First-principles data

crystal & symmetry & system & theory & remark & result & experiment \\
\hline
ordered In₀.₅Ga₀.₅N & P3m1 & - & PET-MAD-S 1.6 (machine-learned potential) & - & elastic constant C44 62.59 GPa; Poisson's ratio (Voigt–Reuss–Hill average) 0.299; Vickers hardness (empirical model) 11.14 GPa; polycrystalline longitudinal sound velocity 6.258 km s⁻¹; speed of sound (shear waves, polycrystal) 3.352 km s⁻¹; Debye temperature from elastic wave velocities 468.8 K & - \\
GaAlPSb & P3m1 & - & SevenNet-0 (machine-learned potential) & - & elastic constant C44 18.04 GPa & - \\
ZrSiC₂ & P6₃mc & - & SevenNet-0 (machine-learned potential) & - & elastic constant C44 41.32 GPa; Poisson's ratio (Voigt–Reuss–Hill average) 0.349; polycrystalline longitudinal sound velocity 7.725 km s⁻¹; speed of sound (shear waves, polycrystal) 3.723 km s⁻¹; Debye temperature from elastic wave velocities 524.7 K & - \\
face-centered cubic palladium & - & - & DFT (PBEsol) & - & elastic constant C44 77.51 GPa; Poisson's ratio (Voigt–Reuss–Hill average) 0.379; polycrystalline longitudinal sound velocity 4.775 km s⁻¹; speed of sound (shear waves, polycrystal) 2.106 km s⁻¹; Debye temperature from elastic wave velocities 290.1 K & C44 = 71.1 GPa (single crystal), Poisson's ratio = 0.39 (296 K, annealed), longitudinal speed of sound = 4.599 km/s (298 K, quasi-isotropic), transverse speed of sound = 1900 m/s, or 1.9 km/s (fcc), Debye temperature = 283 K (fcc, 0 K, calorimetric) \\
wurtzite MgS & P63mc & - & PET-MAD-S 1.6 (machine-learned potential) & - & elastic constant C44 18.00 GPa; Poisson's ratio (Voigt–Reuss–Hill average) 0.347; polycrystalline longitudinal sound velocity 6.385 km s⁻¹; speed of sound (shear waves, polycrystal) 3.092 km s⁻¹; Debye temperature from elastic wave velocities 365.3 K & - \\
ordered Cd₀.₅Hg₀.₅SnS₂ & P3m1 & - & PET-OMat-S (machine-learned potential) & doubtful: it relaxed to a cell whose proportions differ from the given one's by over 8% & elastic constant C44 7.49 GPa & - \\
FeRu3Zn2Si2 & I4mm & - & MACE-MPA-0 (machine-learned potential) & - & elastic constant C44 92.18 GPa & - \\
WTeO6 & P4mm & - & DFT (PBEsol) & - & elastic constant C44 72.23 GPa; Poisson's ratio (Voigt–Reuss–Hill average) 0.251; polycrystalline longitudinal sound velocity 7.635 km s⁻¹; speed of sound (shear waves, polycrystal) 4.401 km s⁻¹; Debye temperature from elastic wave velocities 610.4 K & - \\
In₂Ti₄CN & P3̄m1 & - & MACE-MPA-0 (machine-learned potential) & - & elastic constant C44 71.41 GPa & - \\
L10 NiFe & - & - & MEAM (force field) & - & elastic constant C44 81.33 GPa; Poisson's ratio (Voigt–Reuss–Hill average) 0.326; polycrystalline longitudinal sound velocity 5.761 km s⁻¹; speed of sound (shear waves, polycrystal) 2.930 km s⁻¹; Debye temperature from elastic wave velocities 432.9 K & NiFe (alloy, Fm-3m): Debye temperature = 419 K (from elastic constants, from low-temperature single-crystal elastic constants) \\
trigonal tellurium & P3₁21 & - & PBE+D3(BJ) & - & elastic constant C44 47.12 GPa; Poisson's ratio (Voigt–Reuss–Hill average) 0.231; polycrystalline longitudinal sound velocity 3.210 km s⁻¹; speed of sound (shear waves, polycrystal) 1.898 km s⁻¹; Debye temperature from elastic wave velocities 197.0 K & C44 = 31.3 GPa (single crystal, 295 K, sound velocity), Poisson's ratio = 0.33 (hexagonal), longitudinal speed of sound = 2610 m/s (hexagonal, 293 K), transverse speed of sound = 1.41 km/s (polycrystal, 98% dense, ultrasonic pulse-echo), Debye temperature = 153 K (trigonal) \\
ordered Sn₀.₁₂₅Si₀.₈₇₅C & R3m & - & PET-OMAD-S (machine-learned potential) & - & elastic constant C44 125.7 GPa; Poisson's ratio (Voigt–Reuss–Hill average) 0.195; Vickers hardness (empirical model) 23.02 GPa; polycrystalline longitudinal sound velocity 10.18 km s⁻¹; speed of sound (shear waves, polycrystal) 6.268 km s⁻¹; Debye temperature from elastic wave velocities 925.8 K & - \\
TaSiC₂ & P6₃mc & - & MACE-MPA-0 (machine-learned potential) & - & elastic constant C44 38.27 GPa & - \\
NiPt₂Fe₂ & I4mm & - & PET-OMat-S (machine-learned potential) & - & elastic constant C44 96.13 GPa & - \\
MgLiSb & P4/nmm & - & PET-OMat-S (machine-learned potential) & - & elastic constant C44 12.18 GPa & - \\
ordered Ge₀.₅Si₀.₅ & Fm3̄m & - & r2SCAN meta-GGA & - & elastic constant C44 20.75 GPa; Poisson's ratio (Voigt–Reuss–Hill average) 0.330; polycrystalline longitudinal sound velocity 5.367 km s⁻¹; speed of sound (shear waves, polycrystal) 2.705 km s⁻¹; Debye temperature from elastic wave velocities 347.1 K & - \\
ordered Hg₀.₅Zn₀.₅Se & P3m1 & - & DFT-LDA & doubtful & elastic constant C44 17.92 GPa; Poisson's ratio (Voigt–Reuss–Hill average) 0.356; polycrystalline longitudinal sound velocity 3.519 km s⁻¹; speed of sound (shear waves, polycrystal) 1.663 km s⁻¹; Debye temperature from elastic wave velocities 190.9 K & - \\
MoNbN₂ & P3m1 & - & PET-OMat-S (machine-learned potential) & - & elastic constant C44 16.16 GPa & - \\
PtCoW₈Si₂ & P422 & - & SevenNet-0 (machine-learned potential) & - & elastic constant C44 65.80 GPa & - \\
W₃In & Fm3̄m & - & r2SCAN meta-GGA & - & elastic constant C44 145.6 GPa; Poisson's ratio (Voigt–Reuss–Hill average) 0.395 & - \\
ordered CdIn₁.₅Ga₀.₅O₄ & R3̄m & - & MACE-MPA-0 (machine-learned potential) & - & elastic constant C44 41.81 GPa & - \\
AlMoTi₂C₂ & P6₃mc & - & PET-OMat-S (machine-learned potential) & - & elastic constant C44 135.9 GPa; Poisson's ratio (Voigt–Reuss–Hill average) 0.213; polycrystalline longitudinal sound velocity 8.029 km s⁻¹; speed of sound (shear waves, polycrystal) 4.848 km s⁻¹; Debye temperature from elastic wave velocities 688.0 K & - \\
niobium arsenide (NbAs) & I4₁md & lattice parameters set to NbP values & PET-OMat-S (machine-learned potential) & - & elastic constant C44 101.0 GPa; Poisson's ratio (Voigt–Reuss–Hill average) 0.320; polycrystalline longitudinal sound velocity 6.719 km s⁻¹; speed of sound (shear waves, polycrystal) 3.460 km s⁻¹; Debye temperature from elastic wave velocities 456.3 K & unstrained NbAs (Weyl semimetal phase, I41md): Debye temperature = 450 K (single crystal, calorimetric, thermal relaxation calorimetry) \\
scandium aluminate (ScAlO₃) & R3c & - & MACE-MPA-0+D3(BJ) (machine-learned potential) & - & elastic constant C44 105.7 GPa; Poisson's ratio (Voigt–Reuss–Hill average) 0.259; polycrystalline longitudinal sound velocity 8.916 km s⁻¹; speed of sound (shear waves, polycrystal) 5.085 km s⁻¹; Debye temperature from elastic wave velocities 786.6 K & ScAlO3 (Pnma): longitudinal speed of sound = 9.25 km/s (polycrystal, bulk density 4.15 g/cm3); ScAlO3 (perovskite, Pnma): transverse speed of sound = 5.72 km/s (isotropic aggregate) \\
ordered Cd₀.₁₂₅Mg₀.₈₇₅ & P6̄m2 & - & PET-OMat-S (machine-learned potential) & - & elastic constant C44 19.13 GPa; Poisson's ratio (Voigt–Reuss–Hill average) 0.260; polycrystalline longitudinal sound velocity 4.817 km s⁻¹; speed of sound (shear waves, polycrystal) 2.742 km s⁻¹; Debye temperature from elastic wave velocities 322.5 K & - \\
zinc silicon nitride (ZnSiN₂) & R3m & - & MACE-MPA-0+D3(BJ) (machine-learned potential) & - & elastic constant C44 68.68 GPa & - \\
ordered Hf₀.₅Ti₀.₅NbC₂ & R3m & - & PET-OMat-S (machine-learned potential) & - & elastic constant C44 186.5 GPa; Poisson's ratio (Voigt–Reuss–Hill average) 0.232; polycrystalline longitudinal sound velocity 7.593 km s⁻¹; speed of sound (shear waves, polycrystal) 4.484 km s⁻¹; Debye temperature from elastic wave velocities 657.4 K & - \\
face-centered cubic gold & - & - & DFT-LDA & - & elastic constant C44 54.43 GPa; Poisson's ratio (Voigt–Reuss–Hill average) 0.424; polycrystalline longitudinal sound velocity 3.454 km s⁻¹; speed of sound (shear waves, polycrystal) 1.256 km s⁻¹; Debye temperature from elastic wave velocities 165.8 K & C44 = 40 GPa (single crystal), Poisson's ratio = 0.42 (hard drawn), longitudinal speed of sound = 3240 m/s (293 K, hard-drawn), transverse speed of sound = 1200 m/s (293 K, hard drawn), Debye temperature = 165 K (low-temperature value) \\
ordered NbSe₀.₅S₀.₅ & P6̄m2 & - & PET-MAD-S 1.6 (machine-learned potential) & - & elastic constant C44 148.3 GPa; Poisson's ratio (Voigt–Reuss–Hill average) 0.256; polycrystalline longitudinal sound velocity 5.923 km s⁻¹; speed of sound (shear waves, polycrystal) 3.393 km s⁻¹; Debye temperature from elastic wave velocities 440.0 K & - \\
BiMgK & P4/nmm & - & PET-OMAD-S (machine-learned potential) & - & elastic constant C44 9.80 GPa; Poisson's ratio (Voigt–Reuss–Hill average) 0.241; polycrystalline longitudinal sound velocity 2.825 km s⁻¹; speed of sound (shear waves, polycrystal) 1.651 km s⁻¹; Debye temperature from elastic wave velocities 170.1 K & Debye temperature = 212 K (single crystal, calorimetric, T^3 term of heat capacity) \\
ScLuIn2O6 & P-3m1 & - & MACE-MPA-0 (machine-learned potential) & - & elastic constant C44 66.30 GPa; Poisson's ratio (Voigt–Reuss–Hill average) 0.337; polycrystalline longitudinal sound velocity 5.871 km s⁻¹; speed of sound (shear waves, polycrystal) 2.910 km s⁻¹; Debye temperature from elastic wave velocities 406.6 K & - \\
Sn₂GeS₃ & P3̄m1 & - & DFT (PBE) & - & elastic constant C44 50.94 GPa; Poisson's ratio (Voigt–Reuss–Hill average) 0.234; polycrystalline longitudinal sound velocity 4.686 km s⁻¹; speed of sound (shear waves, polycrystal) 2.762 km s⁻¹; Debye temperature from elastic wave velocities 317.8 K & - \\